When cubic HgY (space group Pm-3m) is calculated with PBEsol, the volume per atom is 24.6 Å³/atom. In experiments on it, the volume is 24.92 Å³/atom (diffraction). When Ta2WCN2 (space group Pm) is calculated with PBE, the volume per atom is 11.4 Å³/atom. We ran MACE-MPA-0 (machine-learned potential) on rhombohedral AlGaO3 (space group R3m) (ε_biax = +0.8% in the (11-20) plane) and found that its volume per atom is 9.9 Å³/atom. We ran rigid-ion Morse (force field) on MgZnGe2O6 (space group R3) (+2.4% uniaxial strain along [11-20]) and found that its volume per atom is 9.9 Å³/atom. We ran PBE+D3(BJ) on trigonal Al2Se3 (space group P-3m1) and found that its volume per atom is 21.4 Å³/atom. Experiment gives Al2Se3 (Cc) a volume of 24.63 Å³/atom (diffraction). When C15 Zn2Zr (pressurized to 4 GPa) is calculated with r²SCAN, the volume per atom is 16.0 Å³/atom. Measurements on Zn2Zr (Fd-3m) at ambient pressure find a volume of 16.86 Å³/atom (diffraction). We ran Stillinger-Weber (force field) on monoclinic ordered CdS0.5Se0.5 (space group Cm) and found that its volume per atom is 26.2 Å³/atom. When monoclinic NbTaO5 (space group Cm) (ε_biax = -0.75% in the (001) plane) is calculated with r²SCAN, the volume per atom is 17.3 Å³/atom. When cubic Co4InLiSe8 (space group F-43m) is calculated with RPBE+U, the volume per atom is 20.7 Å³/atom. We ran PBE+D4 on rhombohedral GaBP2 (space group R3m) (ε_biax = +2% in the (0001) plane) and found that its volume per atom is 16.1 Å³/atom. When trigonal Al2Ti (space group P-3m1) is calculated with LDA, the volume per atom is 15.7 Å³/atom. Measurements on Al2Ti (Cmmm) find a volume of 16.09 Å³/atom (diffraction). When rhombohedral BiAgAuPd (space group R-3m) (pressurized to 5 GPa) is calculated with PET-OMAD-S (machine-learned potential), the volume per atom is 17.9 Å³/atom.